Formula & Space group & Case & Theory & Result & expt. \\
\hline
Na3Y(CO3)3 & Ama2 & - & DFT (r2SCAN) & average volume per atom 11.8 Å³/atom & volume 11.75 Å³/atom (293 K, diffraction) \\
half-Heusler TaRhSn & - & at 300 K & DFT (r2SCAN) & median mean free path of heat-carrying phonons 59 nm; median group velocity of heat-carrying phonons 2.5 km/s; thermal-conductivity-weighted median phonon lifetime 19 ps & - \\
CuMgVO4 & Cmcm & holes & HSE06+SOC & S (300 K, doping 1e+18 cm⁻³) 752 uV/K; S (300 K, doping 1e+19 cm⁻³) 554 uV/K; S (300 K, doping 1e+20 cm⁻³) 359 uV/K; S (300 K, doping 1e+21 cm⁻³) 181 uV/K & - \\
post-perovskite MgGeO3 & Cmcm & n-type conduction & HSE06+SOC & maximum PF/τ at room temperature 2.3 ×10¹⁰ W/(m K² s); maximum PF/τ at 600 K 6.5 ×10¹⁰ W/(m K² s); maximum PF/τ at 900 K 12 ×10¹⁰ W/(m K² s) & - \\
BaS3 & P2_12_12 & - & r²SCAN+rVV10 and r²SCAN & electron–LO-phonon coupling constant α_e 1.93; polaron binding energy for electrons 38 meV; polaronic electron mass 0.69 m0; average longitudinal optical (LO) phonon energy 19 meV & - \\
CaV4O9 & P4/n & at 600 K & r²SCAN+U & phonon frequency at 50% of cumulative κ_lat (grain size 100 nm) 82 1/cm; phonon frequency at 90% of cumulative κ_lat (grain size 100 nm) 436 1/cm & - \\
Na3B3O5(OH)2 & Pnma & - & DFT (r2SCAN) & rms atomic displacement of sodium per Cartesian direction at 0 K 0.065 Å; rms atomic displacement of hydrogen per Cartesian direction at 0 K 0.123 Å; rms atomic displacement of boron per Cartesian direction at 0 K 0.055 Å; rms atomic displacement of oxygen per Cartesian direction at 0 K 0.061 Å & - \\
LiMnVF6 & P321 & at 300 K & r²SCAN+U & phonon frequency at which cumulative κ_lat reaches 50% of the total 55 1/cm; phonon frequency at which cumulative κ_lat reaches 90% of the total 162 1/cm & - \\